How well do first-principles methods describe zircon-type TbCrO4?

### Volume
| source | value | notes |
|---|---|---|
| r2SCAN+rVV10 | 13.17 Å³/atom | calculated |
| DFT-r2SCAN | 13.26 Å³/atom | calculated |
| DFT-PBE | 13.62 Å³/atom | calculated |
| DFT-HSE06 | 13.26 Å³/atom | calculated |
| r2SCAN+U | 13.28 Å³/atom | calculated |
| measured | 13.48 Å³/atom | diffraction |